First-principles data

formula, symmetry, case, functional, remark, result, measured
SrCdCu2As2, No. 164, -, PET-OMat-S (machine-learned potential), -, energy of formation -0.39 eV/atom, -
Ag3SbTe3, R3c, -, PET-OMAD-S (machine-learned potential), -, shear modulus (Hill average) 13.28 GPa; Young's modulus (Hill average) 35.60 GPa; elastic constant C11 59.21 GPa; elastic constant C12 36.28 GPa; elastic constant C13 24.69 GPa; elastic constant C33 49.80 GPa, -
HfGe2, Fddd, -, LDA (VWN), -, theoretical band gap 0.00 eV, "HfGe2 (Cmcm): band gap 0 eV (a metal, no gap)"
TiRh2Al3, No. 123, "(001) biaxial strain, ε = +1.5%", HISS, -, "density of states within about 0.2 eV of the Fermi level 0.260 states/eV per atom; energy relative to the unstrained cell 5.873 meV/atom; mean in-plane stress, positive in tension 3.825 GPa", -
MoCu6Zn, No. 123, -, HSE, -, elastic constant C33 156.9 GPa; elastic constant C44 86.94 GPa; Poisson's ratio (Hill average) 0.361; longitudinal speed of sound in a polycrystal 4.713 km/s; transverse speed of sound in a polycrystal 2.196 km/s; elastic Debye temperature 315.2 K, -
La2GaFeO6, No. 148, -, HSE, not the ground state, density 6.951 g/cm³; mean distance to the nearest neighbour 2.064 Å; lattice constant a 5.559 Å; lattice constant c 13.37 Å; mean distance from the Fe site to its 6 nearest neighbours 2.004 Å, -
Cs2CdSnCl6, Fm-3m, -, MS2, doubtful: it includes the strain energy of another functional's geometry, energy of formation -1.58 eV/atom, -
TaCuSi2, P4/nmm, -, r²SCAN, -, density of states within about 0.2 eV of the Fermi level 0.169 states/eV per atom, -
Hf2ZrSeTe5, No. 156, at p = 8 GPa, HSE06+D3(BJ), -, volume 23.6 Å³/atom, -
ScRuIn, No. 107, -, PET-OMat-S (machine-learned potential), -, volume 18.5 Å³/atom, -
D019 WCo3, P63/mmc, +1.5% biaxial strain in the (10-10) plane, r2SCAN+rVV10, -, net moment 0.47 μB/atom, -
PtPd2Cu, Cmmm, -, HSE, without LO-TO splitting, top optical phonon 242 cm-1, -
CaIrSn, No. 129, -, r2SCAN+SOC, -, volume 23.1 Å³/atom, -
Cu2GaBTe4, I-4, "+1% uniaxial strain along [100], other dimensions held", r²SCAN, -, lowest optical phonon at the zone centre (negative if imaginary) 63.08 cm⁻¹, -
YRhPtZn, No. 216, -, SevenNet-0 (machine-learned potential), -, lowest optical phonon at the zone centre (negative if imaginary) 72.15 cm⁻¹, -
Fe2CrCSn, No. 123, uniaxial strain ∥ [001]: +1.5%, GGA-PBEsol, -, lowest optical phonon at the zone centre (negative if imaginary) 97.19 cm⁻¹, -
K2TlAsCl6, No. 146, -, GGA-PBEsol, -, volume 30.6 Å³/atom, -
Rb2PdF6, No. 164, -, SevenNet-l3i5 (machine-learned potential), -, volume 17.5 Å³/atom, Rb2PdF6 (Fm-3m): volume 17.48 Å³/atom (diffraction)
YRh2Al2, No. 69, -, HISS, -, volume 17.6 Å³/atom, -
Cd2HgZnTe4, Amm2, -, TASK, -, theoretical band gap 1.18 eV, -
ordered Sc0.75Al0.25N, No. 139, "(001) biaxial strain, ε = -0.5%", SevenNet-l3i5 (machine-learned potential), -, volume 10.8 Å³/atom, -
Ta4Pt3, P6/mmm, -, MS-PBEl, -, energy of formation -0.55 eV/atom, -
InAl2As3, No. 119, -, r²SCAN, -, elastic Debye temperature 337.1 K, -
MoP, P-6m2, +2.4% shear strain between [11-20] and [0001], GW (G0W0@PBEsol), -, density of states within about 0.2 eV of the Fermi level 0.405 states/eV per atom; mean Fermi velocity 6.254 10⁵ m/s, -